Simulation summary

Within PET-OMat-S (machine-learned potential), KZnCoH6 (space group P312) (under 5 GPa) is found to have a volume of 9.8 Å³/atom.
MgAl2HfO6 (space group R3) was studied in r²SCAN, where its volume equals 9.7 Å³/atom.
Co2Zn2SnSi (space group Amm2) was studied in PBEsol, where its volume equals 15.0 Å³/atom.
Within PBEsol, GaAl3As2P2 (space group Pm) (uniaxial strain ∥ [010]: -4.5%) is found to have a volume of 21.1 Å³/atom.
Experimentally, unstrained Cu3AsS4 (Pmn21) has a volume of 18.46 Å³/atom (diffraction). Cu3AsS4 (space group P-43m) (-1% biaxial strain in the (111) plane) was studied in PET-MAD-S 1.6 (machine-learned potential), where its volume equals 18.0 Å³/atom.
ScAlN2 (space group R-3m) was studied in r²SCAN, where its volume equals 9.8 Å³/atom.
La2PdAs2 (space group P63/mmc) was studied in PET-OMAD-S (machine-learned potential), where its volume equals 24.5 Å³/atom.
Rb2AgF5 (space group P4/mmm) (uniaxial strain ∥ [100]: -0.5%) was studied in LDA, where its volume equals 16.9 Å³/atom.
Within HSE06, ZnInGaSe3Te (space group P1) (ordered, space group P1, 100% unlike pairs) is found to have a volume of 28.0 Å³/atom.
In the lab, BaTiO3 (R3m) shows a volume of 12.83 Å³/atom (diffraction). BaTiO3 (space group P21/m) was studied in PET-OMAD-S (machine-learned potential), where its volume equals 18.9 Å³/atom.
Cu2ZnSnS2Se2 (space group P1) (ordered, space group P1, 50% unlike pairs) was studied in PET-OMat-S (machine-learned potential), where its volume equals 22.1 Å³/atom.
As measured, Ga (Cmcm) has a volume of 18.68 Å³/atom (257 K, diffraction). Within r²SCAN, Ga (space group Fm-3m) is found to have a volume of 17.7 Å³/atom.
Within PBEsol, In4Pd6SnPb (space group C2/m) ((100)-plane biaxial strain: +0.5%) is found to have a volume of 17.9 Å³/atom.
Within HSE06, InGa4AlP6 (space group Pmm2) is found to have a volume of 21.2 Å³/atom.
Within r²SCAN, Pt3Ni5Ge3Si5 (space group Cm) (at 6 GPa) is found to have a volume of 13.2 Å³/atom.
Hg3ZnS4 (space group P-43m) (P-43m configuration) was studied in PET-OMat-S (machine-learned potential), where its volume equals 25.1 Å³/atom.
Within SCAN, CsCrTe2 (space group R3m) is found to have a volume of 32.5 Å³/atom.
U4ReOsAl6 (space group P-3m1) was studied in LDA, where its volume equals 17.1 Å³/atom.
Within MACE-MPA-0 (machine-learned potential), Ca2AuO2I (space group R-3m) is found to have a volume of 22.1 Å³/atom.
BaCaPCl (space group R3m) was studied in r²SCAN, where its volume equals 30.4 Å³/atom.
Within r²SCAN+rVV10+SOC, Pd3In2Sn3 (space group R-3m) is found to have a volume of 20.2 Å³/atom.
Experiment gives Pt3Ga (P4/mbm) a volume of 14.76 Å³/atom (diffraction). L12 Pt3Ga (space group Pm-3m) was studied in LDA, where its volume equals 14.5 Å³/atom.
CrNi5C2N2 (space group Cm) (at 6 GPa) was studied in r²SCAN, where its volume equals 8.5 Å³/atom.
Within PET-OMat-S (machine-learned potential), Pb2BiTaO6 (space group Pmm2) is found to have a volume of 17.6 Å³/atom.
MgZn4Se2Te3 (space group R3m) (uniaxial strain ∥ [11-20]: -1%) was studied in MACE-MPA-0 (machine-learned potential), where its volume equals 28.2 Å³/atom.
When SeO3 (P-421c) at ambient pressure is measured, the volume is 15.32 Å³/atom (diffraction). SeO3 (space group Cmcm) (under 2 GPa) was studied in r²SCAN+D3(BJ), where its volume equals 16.5 Å³/atom.
Within r²SCAN, Y4Ir7Ge6 (space group Im-3m) is found to have a volume of 17.2 Å³/atom.
Mg2GeSiO6 (space group Cc) was studied in PBEsol, where its volume equals 10.5 Å³/atom.
SrAgTeF (space group P4/nmm) was studied in PBEsol, where its volume equals 21.8 Å³/atom.
Within r²SCAN+D3(BJ), ReWS2Se2 (space group Pm) is found to have a volume of 19.2 Å³/atom.
Cu3Ga (space group Fm-3m) was studied in LDA, where its volume equals 11.7 Å³/atom.
Within PET-OMat-S (machine-learned potential), BiSb3Te6 (space group C2/c) is found to have a volume of 33.4 Å³/atom.